1T-NiTe2 (space group P-3m1, no. 164) / SG4 / calculated energy band gap: 0.00 eV; vs experiment: band gap = 0 eV (a metal, no gap)
ZrVSn (space group I4/mmm) / r²SCAN / cell volume per atom: 19.6 A^3/atom
ilmenite CdSnO3 (space group R-3, no. 148), uniaxial strain ε = +1.5% along [11-20] / MACE-MPA-0 (machine-learned potential) / strain energy: 1.491 meV per atom / σ (uniaxial, tension positive): 2.389 GPa
LuTlS2 (space group R-3m, no. 166) / PBE0@PBE / calculated lowest direct band-gap energy E_dir: 3.850 eV